Computed values

When Sc3ZrAu2 (P4/mmm) is calculated with AM05 (remark: doubtful: it includes the strain energy of another functional's geometry), the E_f is -0.53 eV per atom.

We ran MS1 on HfRhAgSn (F-43m, No. 216) and found that its cell volume per atom is 17.6 Å^3/atom.

In the lab, NiFe (tetrataenite, P4/mmm) shows a density of 8.275 g/cm³ (calculated from cell). We ran DFT-r2SCAN on NiFe (Pm-3m) and found that its theoretical density is 8.281 g cm⁻³, its mean nearest-neighbour distance is 2.462 Å, its lattice parameter along the a axis is 2.842 Å and its average distance from the Fe site to its 8 nearest neighbors is 2.462 Å.

We ran sX-LDA on CaPbAl2O5 (Cm, No. 8) and found that its strong-absorption edge at α = 10 × 10⁴ cm⁻¹ is 3.595 eV, its spectral reflectance at 589 nm is 14.74 %, its refractive index at a wavelength of 589 nm is 2.246, its absorption index k at 589 nm is 0.000, its refractive index at a wavelength of 193 nm is 2.369 and its absorption index k at 193 nm is 1.012.

We ran DFT-PBEsol on YLuC3N6 (Cm, No. 8) (at the lattice parameters of YScC3N6) and found that its strong-absorption edge at α = 10 × 10⁴ cm⁻¹ is 3.729 eV, its spectral reflectance at 589 nm is 18.17 %, its refractive index at a wavelength of 589 nm is 2.486, its absorption index k at 589 nm is 0.000, its refractive index at a wavelength of 193 nm is 2.053 and its absorption index k at 193 nm is 1.699.

We ran r²SCANh on Li2HgSiSe3Te (P1, No. 1) (P1 ordering, 67% unlike pairs) (remark: doubtful: it includes the strain energy of another functional's geometry) and found that its ΔE relative to the Cm configuration is -7.910 meV per atom.

We ran DFT-PBEsol on Al2In4SbPAs4 (Cm, No. 8) (remark: without LO-TO splitting) and found that its maximum zone-center phonon frequency (no LO-TO splitting) is 385 cm^-1.

We ran DFT-HSE06 on NaAlSiO4 (I-4) and found that its electron effective mass m* is 0.49 m₀.

We ran DFT-PBEsol on CaRhF6 (R-3, No. 148) (remark: doubtful) and found that its lattice parameter along the a axis is 5.448 Å.

When Zr4Mo4SiGe3 (Pm) is calculated with DFT-r2SCAN, the θD from the mean sound velocity is 451.9 K.

We ran DFT-PBEsol on Mn6Ge2P (P-62m, No. 189) (ferromagnetic order) and found that its E_f is -0.29 eV per atom.

We ran DFT-PBEsol on ZrCo2Zn (Fm-3m, No. 225) and found that its density of states within about 0.2 eV of the Fermi energy is 0.351 states/eV per atom, its ⟨vF⟩ is 3.412 10⁵ m/s, its arithmetic mean of the Voigt and Reuss shear moduli is 76.59 GPa, its polycrystalline Young's modulus (Hill) is 201.3 GPa, its C11 is 251.4 GPa and its C12 is 144.8 GPa.

When Mn2Fe4SiGe (P4/mmm, No. 123) is calculated with PBEsol+DMFT, the largest screened d-shell local moment in the paramagnetic phase is 2.862 Bohr magnetons and the largest instantaneous d-shell magnetic moment is 3.162 Bohr magnetons.

We ran DFT-PBEsol on Ca2LaIn9 (I4/mmm, No. 139) (I4/mmm ordering, 56% unlike pairs) and found that its cell volume per atom is 25.3 Å^3/atom.

When LiZrCoPb (P42/mmc, No. 131) is calculated with DFT-HSE06, the net magnetic moment μ is 0.23 Bohr magnetons per atom.

Experimentally, unstrained Si (Fd-3m) has a volume of 20.02 Å³/atom (diffraction). When open-framework Si (Si24) (Cmcm, No. 63) (uniaxial [001] strain of +0.8%) is calculated with DFT-PBEsol, the cell volume per atom is 21.8 Å^3/atom.

When BeFe2Si (Fm-3m, No. 225) is calculated with DFT (LDA), the net magnetic moment μ is 0.00 Bohr magnetons per atom.

When Ca2MgCo2 (Immm, No. 71) is calculated with DFT (LDA) (remark: doubtful: it includes the strain energy of another functional's geometry), the E_f is 0.13 eV per atom.

We ran DFT-r2SCAN on TiPt2Al5 (I4/mmm, No. 139) and found that its bulk modulus B0 is 137 GPa.

In experiments on unstrained Li3Sb (Na3As type, P63/mmc), a = 4.7, c = 8.31 Å. In experiments on unstrained Li3Sb (α, P63/mmc), the density is 2.98 g/cm³ (X-ray density). When alpha-Li3Sb ((0001) in-plane biaxial strain of +1.2%) is calculated with DFT-PBEsol, the lattice parameter along the a axis is 4.699 Å, the c-axis lattice parameter is 8.254 Å, the theoretical density is 3.001 g cm⁻³, the mean nearest-neighbour distance is 2.699 Å, the distance from antimony to the closest atom in its first coordination shell is 2.713 Å and the longest Sb bond length in the first coordination shell is 3.027 Å.

We ran EAM (force field) on PtCoNi14 (Amm2, No. 38) (remark: without LO-TO splitting) and found that its maximum zone-center phonon frequency (no LO-TO splitting) is 314 cm^-1.

We ran DFT (LDA) on AgInTe2 (Amm2, No. 38) (remark: doubtful: it includes the strain energy of another functional's geometry) and found that its ΔE relative to the I-42d configuration is 58.88 meV per atom.

We ran DFT-PBEsol on BeCd2S2Se (I4mm, No. 107) and found that its cell volume per atom is 18.6 Å^3/atom.

We ran DFT-PBEsol on K2CuCoH6 (P-3m1, No. 164) and found that its theoretical band gap is 1.22 eV.